First-principles data

- orthorhombic ScTe5 (No. 63), (021) slab: r2SCAN+D4 vacuum work function 5.28 eV
- trigonal dichromium carbide (Cr2C) (No. 162): PBEsol magnetization M 0.00 μB/atom
- V3MoO6 (R3): r2SCAN+U+rVV10 (remark: without LO-TO splitting) ω_max(Γ) 661 cm-1
- orthorhombic Ca3NbO6 (No. 36): HSE06 theoretical bandgap energy 2.27 eV
- BaCa2Si3O9 (P-1): r2SCAN mean atomic volume 13.3 Å^3/atom; vs lab value: volume 13.19 Å³/atom (diffraction)
- monoclinic NdYCl3 (No. 12): r2SCAN+rVV10 (remark: 4f levels left out) theoretical smallest direct band-gap energy Eg,dir 0.79 eV
- monoclinic WMo2O6 (No. 14), temperature: 300: r2SCAN (remark: without scattering by electrons; metallic, and in good metals electrons carry most of the heat; the lattice part leaves out scattering by electrons, so may be too high) lattice thermal conductivity along the most conductive direction at 300 K (BTE, r2SCAN) 30.81 W/m·K, isotopically pure average lattice thermal conductivity at 300 K (r2SCAN, BTE) 27.07 W/m·K, lattice thermal conductivity κa at 300 K from r2SCAN BTE calculations 24.54 W/m·K, κ_lat,b (300 K, BTE, r2SCAN) 27.72 W/m·K, c-axis lattice thermal conductivity at 300 K from the Boltzmann transport equation with r2SCAN 30.66 W/m·K
- BaLaCuO2(BO3) (P4bm), (001) surface: r2SCAN (remark: may be polar) surface energy 0.92 J/m^2